Simulation summary

- monoclinic C2Th: rVV10 formation enthalpy -0.3 eV atom⁻¹ [observed: formation enthalpy = -117.2 kJ/mol, or -0.4049 eV/atom (monoclinic, 298 K)]
- KFeO2 (space group Pbca): r²SCAN formation enthalpy -1.8 eV atom⁻¹ [observed: formation enthalpy = -691 kJ/mol (298 K, thermochemical tables)]
- α-Cd3P2: MS2 formation enthalpy 0.0 eV atom⁻¹ [observed: formation enthalpy = -113 kJ/mol, or -0.23425 eV/atom (298 K)]
- η-AuSn4 (space group Ccce, No. 68): SCAN formation enthalpy 0.0 eV atom⁻¹ [observed: AuSn4 (phase not stated): formation enthalpy = -9.25 kcal/mol, or -0.0802 eV/atom (298.15 K)]
- B4W (space group P63/mmc, No. 194): SCAN formation enthalpy -0.2 eV atom⁻¹
- GdB6 (space group Pm-3m): HSE06+D3 formation enthalpy -0.5 eV atom⁻¹
- half-Heusler LuPtBi (space group F-43m): rev-vdW-DF2 formation enthalpy -1.0 eV atom⁻¹
- FeB-type HfSi: r²SCAN+rVV10, corrected for spin-orbit coupling formation enthalpy -0.9 eV atom⁻¹ [observed: formation enthalpy = -34 kcal/mol (298 K, listed as formation energy)]
- Ca2O7Ta2 (space group C2, No. 5): GGA-PBE formation enthalpy -3.0 eV atom⁻¹
- rutile GeO2 (space group P42/mnm): RPBE formation enthalpy -1.4 eV atom⁻¹ [observed: formation enthalpy = -580.1 kJ/mol (298.15 K)]
- cristobalite-type BO4P: revTPSS formation enthalpy -2.3 eV atom⁻¹
- Ag7PbP3S12 (space group P21/c): BLYP (remark: it relaxed far from the starting structure) formation enthalpy -0.2 eV atom⁻¹
- rock-salt LaP (space group Fm-3m, No. 225): revPBE+D3 formation enthalpy -1.6 eV atom⁻¹ [observed: formation enthalpy = -72.2 kcal/mol (NaCl type)]
- D022 Pt3V (space group I4/mmm, No. 139): PET-OMATPES (a learned potential that was trained on r²SCAN), at its own relaxed structure and not DFT's formation enthalpy -0.5 eV atom⁻¹ [observed: formation enthalpy = -110 kJ/mol, or -0.284 eV/atom (direct synthesis calorimetry at 1473 K)]
- L12 Au3Pd: PBE0 formation enthalpy -0.1 eV atom⁻¹ [observed: Au3Pd (alloy, Fm-3m): formation enthalpy = -32 kJ/mol (298 K, direct reaction calorimetry)]
- rock-salt CrN (space group Fm-3m): vdW-DF3-opt2 formation enthalpy -0.7 eV atom⁻¹ [observed: formation enthalpy = -0.608 eV/atom (298 K, Kubaschewski thermochemical tables)]